DFT results

In the lab, FePt (P4/mmm) shows a band gap of 0 eV (metallic, no gap). Calculations on orthorhombic FePt (iron platinum) in Imma (double counting: fixed, kelvin: 600) with r²SCAN+DMFT at 600 K with a fixed double counting, paramagnetic yield a paramagnet's gap by DMFT of 0.0 eV, a paramagnet's largest lasting local moment along one axis by DMFT of 2.54 μB and a largest instantaneous local moment along one axis by DMFT of 2.79 μB.
With r²SCAN+rVV10, we obtain for triclinic Ni$_2$ZnAs$_2$ in P-1 a calculated band gap of 0.00 eV.
With DFT (r2SCAN), we obtain for orthorhombic MnRu$_2$ in Cmcm a calculated band gap of 0.00 eV.
With DFT (r2SCAN), we obtain for trigonal Rh$_3$Be$_2$As in P-3m1 a magnetic moment of 0.00 μB/atom.
With DFT (r2SCAN), we obtain for rhombohedral CaCr$_6$Sn in R-3 a density of 5.43 g/cm³, an energy above competing phases of 507 meV/atom, a cohesive energy of 2.96 eV/atom and a states at Fermi level of 0.53 per eV per atom.
With r²SCAN+DMFT at 600 K with a fixed double counting, we obtain for hexagonal GdFe$_3$Si$_2$ in P6/mmm (double counting: fixed, kelvin: 600) a magnetic ions' share of the states at the poorer edge of the gap by DMFT, taken as 0 if there is no gap or a wide band sets it of 0.00 %.
With DFT (r2SCAN), we obtain for Sr2CoSe4 in P21/c a density of 5.05 g/cm³, an energy above competing phases of 60 meV/atom, a cohesive energy of 4.07 eV/atom and a states at Fermi level of 0.21 per eV per atom.
In the lab, V2O5 (Pmmn) shows a smallest direct gap of 2.3 eV (powder, diffuse reflectance). With hybrid DFT (HSE06), we obtain for beta-vanadium pentoxide in P2$_1$/m a calculated least direct gap of 3.21 eV.